BaCr2As2 (I4/mmm): theory against experiment

Debye temperature. Measurements give 268 K (ThCr2Si2 type tetragonal, calorimetric, specific heat). Calculations give 268 K with DFT-r2SCAN.

Lattice constant a. In the lab it is 3.95 Å (ThCr2Si2 type tetragonal, 2 K, powder neutron diffraction). Calculations give 3.967 Å with DFT-PBE.

Band gap. Experiment gives 0 eV (ThCr2Si2 type tetragonal, metallic, no gap). Calculations give 0.00 eV with r2SCAN+rVV10, 0.00 eV with DFT-r2SCAN, 0.00 eV with optB88-vdW, 0.00 eV with DFT-PBEsol, 0.00 eV with DFT (LDA), 0.00 eV with DFT-PBE and 0.00 eV with RPBE.

Resistivity at 300 K. Experiment gives 136 μΩ cm (ThCr2Si2 type tetragonal, single crystal, in the basal plane, 300 K, electrical transport). Calculations give 67 μΩ cm with DFT-PBEsol.

Lattice constant c. Experiment gives 13.6 Å (tetragonal ThCr2Si2 type, literature experimental lattice parameter). Calculations give 13.7 Å with DFT-PBE.